tetragonal ordered Ba0.5Sr1.5Zn in P4mm, no. 99 | PBEsol | lowest zone-centre optic mode frequency (negative when imaginary) 32.56 1/cm
1T-HfSe2 in P-3m1 | r²SCAN+D3(BJ) | length of lattice vector a 3.752 Å | c lattice constant 6.206 Å | calculated density 7.383 g/cm^3 | mean NN distance 2.667 Å | mean nearest-neighbour (NN) distance of selenium for a coordination number of 3 2.667 Å [observed: a = 3.74, c = 6.14 Å (1T), density 7.46 g/cm³]
tetragonal Mg3BN3 in P4/mmm, no. 123, under uniaxial strain of -2.4% in the [110] direction | PET-OMat-S (machine-learned potential) | volume per atom 10.8 A^3/atom [observed: unstrained Mg3BN3 (P63/mmc): volume 12.46 Å³/atom (diffraction)]
monoclinic Ag2SiTe3 in Cm, no. 8 | SevenNet-l3i5 (machine-learned potential) | max. Γ phonon freq. (computed cell) 359.9 1/cm